Computed values

orthorhombic PdTlCsSe2 [Imm2] | r2SCAN+rVV10 | volume 30 Å³/atom
rhombohedral Cd2Zn2SeTe3 [R3m], superlattice with a 2 + 2 repeat | MACE-MPA-0 (machine-learned potential) | volume 32 Å³/atom
tetragonal Mn2B [I4/mcm] | GGA-PBEsol | volume 9 Å³/atom; vs lab value: volume = 9.29 Å³/atom (diffraction)
orthorhombic SnNi2Co2U [Imm2], superlattice with a 1 + 1 repeat | r²SCAN | calculated band gap 0.0 eV